Calculated properties

Experimentally, YMg (Pm-3m) has a shear modulus of 26.8 GPa (Voigt average from measured stiffnesses), a C11 of 53.3 GPa and a C12 of 36.4 GPa. We ran rVV10 on B2 YMg and found that its isotropic shear modulus is 21.4 GPa, its isotropic Young's modulus is 54.9 GPa, its isotropic Poisson's ratio is 0.285, its elastic constant C11 is 53.6 GPa, its elastic constant C12 is 36.9 GPa and its elastic constant C13 is 36.9 GPa.
Measurements on LiAl(PO4)(OH) (P-1) find a refractive index of 1.6211 (at 589 nm, least principal value). When LiAl(PO4)(OH) [P-1] is calculated with r2SCAN0 (remark: of the electrons alone, at long wavelengths), the refractive index is 1.59 and the birefringence is 0.0268.
In the lab, CaCO3 (Pnma) shows a refractive index of 1.632 (aragonite, at 589 nm, mean refractive index over directions) and a size of the birefringence of 0.155 (aragonite, at 589 nm, gamma minus alpha). We ran B3LYP on aragonite calcium carbonate [Pnma] (remark: of the electrons alone, at long wavelengths) and found that its refractive index is 1.62 and its birefringence is 0.148.
Experimentally, AlO(OH) (Pnma) has a bulk modulus of 145.3 GPa (ultrasonics by Haussühl). We ran GGA-PBEsol on diaspore (AlO(OH)) [Pnma] and found that its bulk modulus is 160 GPa.
In the lab, PtSb2 (Pa-3) shows a C44 of 59 GPa (pyrite, single crystal, 298 K, ultrasonic pulse-echo). When pyrite-type platinum diantimonide is calculated with SCAN, the elastic constant C33 is 256 GPa, the elastic constant C44 is 60.1 GPa and the elastic constant C66 is 60.1 GPa.
In the lab, ZnSO4·7H2O (P212121) shows a formation enthalpy of -3077 kJ/mol for ZnSO4(H2O)7, or -1.181 eV/atom (orthorhombic). We ran r2SCAN0 on goslarite (ZnSO4·7H2O) and found that its formation energy is -1.21 eV/atom.
When BaSm2CuO5 [Pnma] is calculated with RPBE, the formation energy is -2.44 eV/atom.
When dipotassium tetracyanozincate [Fd-3m] is calculated with AM05, the elastic constant C33 is 22.9 GPa, the elastic constant C44 is 4.2 GPa and the elastic constant C66 is 4.2 GPa.